Computed values

Task: estimate the r²SCAN result for a (110)-oriented ZrGeTe₄ surface [Cmc2₁] (7.7 Å thick).
Answer: IP 4.9 eV

Q: What does LDA give for a nanosheet of BAs [P3m1] (1 monolayer)?
A: The IP is 5.1 eV.

Task: estimate the HSE06 result for a (010)-oriented In₃P₂As surface [Imm2] (19.2 Å thick).
Answer: IP 5.4 eV

Task: estimate the PBEsol result for the (100) surface of ZrTiO4 [Pmn21] (3.9 Å film).
Answer: IP 7.6 eV

Q: What does PBE give for the (110) surface of zircon-type LuVO4 [I41/amd] (5.0 Å film)?
A: The IP is 7.6 eV.

Task: estimate the PBEsol result for a (010)-oriented Ge₂SiN₄ surface [P2₁/m] (7.6 Å thick).
Answer: IP 5.9 eV

Task: estimate the revPBE result for a nanosheet of PtSe₂.
Answer: IP 5.6 eV

Q: What does PBEsol give for a (010)-oriented MgV₂O₆ surface [C2/m] (5.2 Å thick)?
A: The IP is 7.6 eV.

Q: What does PBEsol give for a (001)-oriented PbF₂ surface [P4₁2₁2] (12.1 Å thick)?
A: The IP is 6.5 eV.

Q: What does PBEsol give for the (010) surface of CdSbS2Br [C2/m] (5.9 Å film)?
A: The IP is 5.8 eV.

Q: What does PBE+D3(BJ) give for a sheet of tetragonal BiOI [P4/nmm] (2 layers)?
A: The IP is 6.3 eV.

Task: estimate the revPBE result for a (11-20)-oriented GaAl₃N₃P surface [P3m1] (6.6 Å thick).
Answer: IP 4.8 eV

Q: What does LDA give for a sheet of Li2ReCl6 [R-3] (2 layers)?
A: The IP is 6.4 eV.

Q: What does PBE give for a nanosheet of ordered W₀.₅Mo₀.₅O₂ [Cm] (3-layer slab)?
A: The IP is 6.4 eV.

Task: estimate the WC result for a (010)-oriented marcasite-type OsP₂ surface [Pnnm] (8.8 Å thick).
Answer: IP 5.2 eV

Task: estimate the r²SCAN result for a nanosheet of ordered GeS₀.₅Se₀.₅ [Pmc2₁] (3-layer slab) (remark: doubtful).
Answer: IP 4.7 eV
In experiments on GeS0.5Se0.5 (alloy, Pnma), the ionisation energy is 5.6 eV (XPS).

Task: estimate the r²SCAN result for a (001)-oriented Si surface (8.2 Å film with H-terminated surfaces).
Answer: IP 5.3 eV

Q: What does HSE06@PBE give for a (110)-oriented chalcopyrite MgSiN₂ surface (14.7 Å thick)?
A: The IP is 6.2 eV.

Task: estimate the r2SCAN+rVV10 result for a nanosheet of GeSb₂Te₄ [R3m] (2-layer slab) (remark: doubtful).
Answer: IP 4.2 eV

Q: What does HSE06@PBE give for a (010)-oriented NaBiS₂ surface [Fdd2] (11.6 Å thick)?
A: The IP is 5.1 eV.

Task: estimate the HSE06@PBE result for a (11-20)-oriented CuPt-ordered Al₀.₅Ga₀.₅As surface [R3m] (10.0 Å thick).
Answer: IP 5.5 eV

Q: What does PBEsol give for the (11-20) surface of Cs2PtC2 [P-3m1] (11.2 Å film)?
A: The IP is 2.0 eV.

Q: What does SCAN give for a (0001)-oriented Na3As-type Na₃Sb surface (14.3 Å thick)?
A: The IP is 2.9 eV.
As measured, Na3Sb (P63/mmc) has an ionisation energy of 3.1 eV (film, photoelectric threshold energy, photoemission threshold).

Q: What does PBE+D3(BJ) give for a nanosheet of SiP₂ [Pbam] (2-layer slab)?
A: The IP is 5.2 eV.